Calculated properties

1. monoclinic B2ClBr5 (Pm, monoclinic): HSE06+D3 lattice constant a 6.583 Å, lattice constant b 7.195 Å, lattice constant c 6.609 Å, density 2.789 g/cm³, mean distance to the nearest neighbour 1.853 Å, β of the conventional cell 119.7 °
2. orthorhombic Ga2Sn4BiAs (Aem2, orthorhombic), +3.6% equibiaxial strain in (001): r²SCAN lattice constant a 9.277 Å, lattice constant b 9.225 Å, lattice constant c 12.18 Å, density 5.725 g/cm³, mean distance to the nearest neighbour 2.725 Å, shortest distance from Ga to its first shell of neighbours 2.662 Å
3. orthorhombic Ir2InB (Cmcm, orthorhombic), under uniaxial strain of +0.5% in the [010] direction: r²SCAN lattice constant a 2.918 Å, lattice constant b 13.17 Å, lattice constant c 5.767 Å, density 15.28 g/cm³, mean distance to the nearest neighbour 2.366 Å, shortest distance from In to its first shell of neighbours 2.876 Å
4. tetragonal Ta3Nb2Rh (P4/mmm, tetragonal), +0.75% equibiaxial strain in (001): r²SCAN lattice constant a 3.292 Å, lattice constant c 9.640 Å, density 13.22 g/cm³, mean distance to the nearest neighbour 2.820 Å, shortest distance from Nb to its first shell of neighbours 2.836 Å, longest distance from Nb to its first shell of neighbours 3.292 Å
5. rhombohedral Nb2V3Mo (R-3m, rhombohedral), -2% equibiaxial strain in (0001): r²SCAN lattice constant a 5.021 Å, lattice constant c 12.61 Å, density 7.862 g/cm³, mean distance to the nearest neighbour 2.663 Å, shortest distance from Nb to its first shell of neighbours 2.947 Å, longest distance from Nb to its first shell of neighbours 3.144 Å
6. rhombohedral BiOF (bismuth oxide fluoride) (R-3m, rhombohedral): rVV10 lattice constant a 4.024 Å, lattice constant c 20.33 Å, density 8.528 g/cm³, mean distance to the nearest neighbour 2.376 Å; vs lab value: BiOF (E0_1 type, P4/nmm): density 9.1 g/cm³
7. hexagonal NaFeH3 (P63/mmc, hexagonal), parallel magnetic moments: GGA-PBEsol lattice constant a 5.017 Å, lattice constant c 4.535 Å, density 2.750 g/cm³, mean distance to the nearest neighbour 1.854 Å
8. CdHgSTe (P3m1), +0.5% biaxial strain in the (11-20) plane: r²SCAN lattice constant a 4.414 Å, lattice constant c 7.271 Å, density 6.431 g/cm³, mean distance to the nearest neighbour 2.642 Å, shortest distance from Hg to its first shell of neighbours 2.575 Å, longest distance from Hg to its first shell of neighbours 2.793 Å
9. rhombohedral TaV2MoO6 (R3, rhombohedral), -0.8% equibiaxial strain in (0001): r²SCAN (remark: doubtful) lattice constant a 4.941 Å, lattice constant c 15.11 Å, density 7.405 g/cm³, mean distance to the nearest neighbour 2.015 Å, shortest distance from Ta to its first shell of neighbours 2.034 Å, longest distance from Ta to its first shell of neighbours 2.109 Å
10. 36H-SiC (P3m1): GGA-PBEsol lattice constant a 3.079 Å, lattice constant c 90.64 Å, density 3.221 g/cm³, mean distance to the nearest neighbour 1.885 Å, shortest distance from Si to another atom 1.884 Å; vs lab value: a = 3.078, c = 90.65 Å (diffraction); SiC (phase not stated): density 3.2 g/cm³ (fibre)
11. rhombohedral Mn2Fe3Pt3 (R3m, rhombohedral), 3 GPa: GGA-PBEsol (remark: doubtful: the run may have ended in a false, metastable or unconverged electronic or spin state) lattice constant a 2.697 Å, lattice constant c 50.48 Å, density 13.52 g/cm³, mean distance to the nearest neighbour 2.582 Å, shortest distance from Pt to its first shell of neighbours 2.632 Å, longest distance from Pt to its first shell of neighbours 2.697 Å
12. trigonal CoNiCuAl2 (P3m1, trigonal), 12 GPa: r²SCAN lattice constant a 3.833 Å, lattice constant c 4.750 Å, density 6.460 g/cm³, mean distance to the nearest neighbour 2.321 Å, shortest distance from Cu to its first shell of neighbours 2.353 Å, longest distance from Cu to its first shell of neighbours 2.725 Å
13. C4H2N2S4 (P21/c), at 4.5 GPa: rVV10 lattice constant a 5.047 Å, lattice constant b 9.714 Å, lattice constant c 6.887 Å, density 2.293 g/cm³, mean distance to the nearest neighbour 1.360 Å, mean distance from the S site to its first shell of neighbours 1.674 Å
14. trigonal HfW4Si3C8 (P3m1, trigonal), +3% equibiaxial strain in (0001): r²SCAN lattice constant a 3.260 Å, lattice constant c 22.15 Å, density 8.916 g/cm³, mean distance to the nearest neighbour 1.978 Å, shortest distance from C to its first shell of neighbours 1.921 Å, longest distance from C to its first shell of neighbours 2.204 Å
15. wurtzite-kesterite Ag2ZnSiS4, 1.5 GPa: HSE lattice constant a 6.399 Å, lattice constant b 6.543 Å, lattice constant c 10.12 Å, density 4.401 g/cm³, mean distance to the nearest neighbour 2.248 Å, shortest distance from Zn to its first shell of neighbours 2.325 Å; vs lab value: Ag2ZnSiS4 (monoclinic, Pc) at ambient pressure: density 4.366 g/cm³ (calculated from X-ray cell)
16. hexagonal Mg3Y3RhAgCu (P-6, hexagonal): r²SCAN lattice constant a 7.593 Å, lattice constant c 3.938 Å, density 5.185 g/cm³, mean distance to the nearest neighbour 2.813 Å
17. Ir2SbAsS2 (P21): HSE lattice constant a 5.913 Å, lattice constant b 5.914 Å, lattice constant c 5.922 Å, density 10.35 g/cm³, mean distance to the nearest neighbour 2.386 Å, β of the conventional cell 91.19 °
18. Ga6AlN2As5 (Cm), -2.4% uniaxial strain along [010]: HSE lattice constant a 12.45 Å, lattice constant b 3.708 Å, lattice constant c 11.37 Å, density 5.393 g/cm³, mean distance to the nearest neighbour 2.215 Å, shortest distance from Ga to its first shell of neighbours 2.014 Å
19. orthorhombic Al2TaC2 (Immm, orthorhombic), 1.5 GPa: r²SCAN lattice constant a 3.085 Å, lattice constant b 4.010 Å, lattice constant c 9.507 Å, density 7.311 g/cm³, mean distance to the nearest neighbour 2.052 Å, shortest distance from Ta to its first shell of neighbours 2.179 Å
20. Sn2Ge3Se2Te3 (Imm2), +1.5% uniaxial strain along [001]: r²SCAN lattice constant a 4.137 Å, lattice constant b 6.049 Å, lattice constant c 22.80 Å, density 5.797 g/cm³, mean distance to the nearest neighbour 2.787 Å, shortest distance from Ge to its first shell of neighbours 2.637 Å
21. Na2ThSb2 (P-3m1): HSE lattice constant a 4.755 Å, lattice constant c 8.054 Å, density 5.492 g/cm³, mean distance to the nearest neighbour 3.098 Å, shortest distance from Na to its first shell of neighbours 3.068 Å, longest distance from Na to its first shell of neighbours 3.368 Å
22. triclinic CH3N3O2Se (P-1, triclinic), +1.6% equibiaxial strain in (010): HSE06+D3 lattice constant a 5.903 Å, lattice constant b 6.012 Å, lattice constant c 7.968 Å, density 2.272 g/cm³, mean distance to the nearest neighbour 1.267 Å, shortest distance from C to its first shell of neighbours 1.087 Å
23. orthorhombic NiPdZn10 (Imm2, orthorhombic), under uniaxial strain of +2.25% in the [010] direction: r²SCAN lattice constant a 8.086 Å, lattice constant b 8.709 Å, lattice constant c 4.632 Å, density 8.338 g/cm³, mean distance to the nearest neighbour 2.628 Å, shortest distance from Zn to its first shell of neighbours 2.620 Å
24. C12H8AgN5O3 (C2), at 1 GPa: r2SCAN+D3(BJ) lattice constant a 26.82 Å, lattice constant b 6.285 Å, lattice constant c 3.474 Å, density 2.154 g/cm³, mean distance to the nearest neighbour 1.193 Å, shortest distance from H to its first shell of neighbours 1.079 Å